DFT results

ZrGeSi in Fdd2 by RPBE → electronic DOS in a window of about ±0.4 eV centered on the Fermi energy 0.342 states/eV per atom
Bi₂S₃, two-dimensional (2D) nanosheet, 2L, parallel orientation, S eclipsing S by r²SCAN+D3(BJ) → EA 5.20 eV
Al2SeS, sheet, two layers, turned 180°, Se over S by PBE+D3(BJ) (remark: doubtful) → IP 5.95 eV
monoclinic TaSb₂ in C2/m by PBE → electronic DOS in a window of about ±0.4 eV centered on the Fermi energy 0.201 states/eV per atom
AlSb by PBE+D3(BJ) → cell volume per atom 29.0 Å3/atom [observed: volume = 28.86 Å³/atom (diffraction)]
monoclinic TiPdPtNiSi₄ in Pm, 2/2 superlattice by rSCAN (remark: doubtful: it includes the strain energy of another functional's geometry) → formation enthalpy -0.45 eV/atom
orthorhombic CrMo in Cmmm, 1/1 superlattice by LDA → electronic DOS in a window of about ±0.4 eV centered on the Fermi energy 0.802 states/eV per atom, orientationally averaged unscreened plasma frequency 7.774 eV, direction-averaged ρλ 5.584 10⁻¹⁶ Ω m²
BiSbSeTe₂, two-dimensional (2D) nanosheet, bilayer, parallel stacking, Te over Sb by r²SCAN+rVV10 (remark: doubtful) → EA 4.40 eV
CaF2-type CoSi₂ by PBEsol → density ρ 5.098 g/cm³, avg. NN distance rNN 2.301 Å, unit-cell parameter a 5.313 Å, Co–neighbour distance averaged over the 8 closest atoms 2.301 Å [observed: density = 4.9 g/cm³ (300 K), a = 5.364 Å (cubic)]
GdScO3 in P3m1, 1 + 1 superlattice by MACE-MPA-0 (machine-learned potential) → highest phonon frequency at q = 0 for the cell used in the calculation 532.3 cm-1
hexagonal LiCuF₂ in P6₃/mmc by PET-MAD-S 1.6 (machine-learned potential) → cell volume per atom 9.4 Å3/atom
tetragonal Mg₃SSe₂ in I-4m2 by r2SCAN → me* 0.24 m_0
trigonal YGaN₂ in P3m1 by PBEsol → formation enthalpy -0.90 eV/atom
rhombohedral Al₂LaYO₆ in R32, 1/1 superlattice by PBEsol → me* 1.25 m_0
GaSe, two-dimensional (2D) nanosheet, double layer, 180° relative rotation, Se facing a hollow of the other layer by r²SCAN+D3(BJ) → unit-cell parameter a 3.754 Å, avg. NN distance rNN 2.445 Å, thickness d from the bottommost to the topmost atom 12.76 Å, center-to-center interlayer distance 8.015 Å
MoVS4 in P-6m2 by r2SCAN → calculated band gap Eg 0.00 eV
MoSeTe, two-dimensional (2D) nanosheet, 2L, θ = 180°, Te atop Se by r2SCAN (remark: doubtful) → IP 5.68 eV
orthorhombic Ir₂Au₃ in Immm by PBE (remark: doubtful: it includes the strain energy of another functional's geometry) → formation enthalpy 0.45 eV/atom
InPN₂, two-dimensional (2D) nanosheet, double layer, 180° relative rotation, N facing a hollow of the other layer by PBE+D3 (remark: doubtful) → electron work function 4.14 eV
orthorhombic Sc₂TaNbO₈ in Cmmm, 1/1 superlattice by PBE → Ta–neighbour distance averaged over the 6 closest atoms 2.011 Å
orthorhombic LiAgPdO₂ in Imm2 by SevenNet-0 (machine-learned potential) → cell volume per atom 12.8 Å3/atom
BN, two-dimensional (2D) nanosheet, 2L, parallel orientation, N eclipsing N by PBE+D2 → IP 5.62 eV
PbBr₂, two-dimensional (2D) nanosheet, parallel-stacked bilayer with Br directly above non-interfacial Br by HSE06@PBE → calculated minimum direct band gap 3.596 eV
tetragonal Mn₂Co₂SbAs in P-4m2, 2/2 superlattice by PBE → total magnetic moment per atom 1.00 Bohr magnetons per atom